Computed values

Q: What does rSCAN give for KLiNb2O6 (#38) (remark: doubtful: it includes the strain energy of another functional's geometry)?
A: The ΔH_f is -2.76 eV per atom.

Q: What does r2SCAN give for Cu2HgSiSeTe3 (#8) (Cm-ordered, unlike-pair fraction 50%)?
A: The volume per atom is 26.9 Å3/atom.

Task: estimate the GLLB-SC result for ilmenite-type LiNbO3 (remark: doubtful).
Answer: average electron effective mass 3.13 m0

Task: estimate the r2SCAN result for In6GaAlN8 (#156) ((0001) in-plane biaxial strain of -1.2%).
Answer: a-axis lattice constant 6.803 Å, c lattice constant 5.623 Å, mass per unit volume 6.615 g/cm^3, ⟨d_NN⟩ 2.000 Å, min. N–1NN distance 1.882 Å and longest N–neighbour distance in the first coordination sphere 2.173 Å

Q: What does PBEsol give for CaPbMo2O8 (#82)?
A: The hole effective mass m_h* harmonically averaged over directions is 1.847 m0, the Voigt–Reuss–Hill shear modulus is 30.94 GPa, the E_VRH is 81.90 GPa, the elastic tensor component C11 is 126.6 GPa and the elastic tensor component C12 is 65.69 GPa.

Task: estimate the PBEsol result for Sc4In2GaN7 (#107).
Answer: ΔH_f -1.13 eV per atom

Task: estimate the HSE06 result for CaScAuSe3 (#11).
Answer: computed electronic band gap 0.19 eV

Q: What does MACE-MPA-0 (machine-learned potential) give for Ba2ScBiPb2O9 (#65)?
A: The volume per atom is 15.5 Å3/atom.

Task: estimate the r2SCAN result for K2TeAt6 (I4/m).
Answer: average electron effective mass 0.48 m0

Task: estimate the PBEsol result for CaInSn (P63/mmc) (at 1.5 GPa).
Answer: mean density of states in a window of roughly ±0.2 eV centred on E_F 0.337 states/eV per atom

Q: What does PET-OMat-S (machine-learned potential) give for Hg3HfSe2Br6 (#14)?
A: The ΔH_f is -0.91 eV per atom.

Q: What does PET-OMat-S+D3(BJ) (machine-learned potential) give for Sb2SSeTe (#12) (remark: without LO-TO splitting)?
A: The highest phonon wavenumber at q = 0 (without LO–TO splitting) is 213 cm^-1.

Task: estimate the r2SCAN+D3(BJ) result for face-centered cubic Ar.
Answer: average electron effective mass 0.57 m0
Experiment gives it an electron mass of 0.45 m_e (solid, from Wannier series of CH3I impurity, impurity exciton spectra).

Q: What does HISS give for MnSiN2 (#194) (remark: not the ground state)?
A: The volume per atom is 9.8 Å3/atom.
In the lab, MnSiN2 (Pna21) shows a volume of 10.89 Å³/atom (diffraction).

Task: estimate the SevenNet-0 (machine-learned potential) result for PtZn7 (#225) ((110) in-plane biaxial strain of +1%).
Answer: E_strain 0.078 meV/atom and mean in-plane stress (negative in compression) 0.136 GPa

Q: What does PET-MAD-S 1.6 (machine-learned potential) give for BaSrSn2Se4 (#10)?
A: The lowest optical phonon frequency at Γ (imaginary shown as negative) is -36.95 cm^-1.

Q: What does r2SCAN give for BeCN2 (#122)?
A: The average electron effective mass is 0.90 m0.

Q: What does mBJ give for Al8P5Sb3 (#38)?
A: The hole effective mass m_h* harmonically averaged over directions is 0.405 m0.

Task: estimate the SG4 result for BaHgIn (#194) (remark: doubtful).
Answer: mean density of states in a window of roughly ±0.2 eV centred on E_F 0.576 states/eV per atom

Q: What does GW (G0W0 from HSE06) give for NaSrLaBr6 (#143)?
A: The computed lowest direct bandgap is 6.672 eV.

Q: What does PET-OMat-S (machine-learned potential) give for CdHgSSe (P3m1)?
A: The lowest optical phonon frequency at Γ (imaginary shown as negative) is 28.39 cm^-1.

Q: What does HSE06 give for CuAgCrO4 (#82)?
A: The computed electronic band gap is 1.56 eV.

Q: What does PBEsol give for Cu7Ag (#187) ((10-10) in-plane biaxial strain of -1.5%)?
A: The mean density of states in a window of roughly ±0.2 eV centred on E_F is 0.335 states/eV per atom, the E_strain is 3.394 meV/atom and the mean in-plane stress (negative in compression) is -3.248 GPa.

Task: estimate the r2SCAN result for InGa2AlAs4 (#6) (-1.5% uniaxial deformation along [100]).
Answer: longest Ga–neighbour distance in the first coordination sphere 2.502 Å

Task: estimate the r2SCAN+D3(BJ) result for C6H10INO2 (#2).
Answer: longest N–neighbour distance in the first coordination sphere 1.021 Å

Q: What does PET-OMAD-S (machine-learned potential) give for Pb2SiC (#160)?
A: The ΔH_f is 0.65 eV per atom.

Q: What does PBEsol give for Pd2Sn3 (#194) (-4.5% biaxial strain in (10-10), no Poisson relaxation)?
A: The mean density of states in a window of roughly ±0.2 eV centred on E_F is 0.279 states/eV per atom, the E_strain is 69.95 meV/atom and the mean in-plane stress (negative in compression) is -13.09 GPa.

Task: estimate the PBEsol result for MgLu3Rh3Zn2 (#38).
Answer: volume per atom 18.1 Å3/atom

Q: What does r2SCAN+rVV10 give for RaCd2P2 (#164)?
A: The computed electronic band gap is 0.91 eV.

Q: What does rVV10 give for C20H8S2 (#14) (under an applied pressure of 6 GPa)?
A: The average electron effective mass is 2.36 m0.

Q: What does HSE06 give for Al2AsSb (R3m)?
A: The computed lowest direct bandgap is 1.336 eV.

Q: What does GLLB-SC give for BeCdHgS3 (#8)?
A: The hole effective mass m_h* harmonically averaged over directions is 0.454 m0.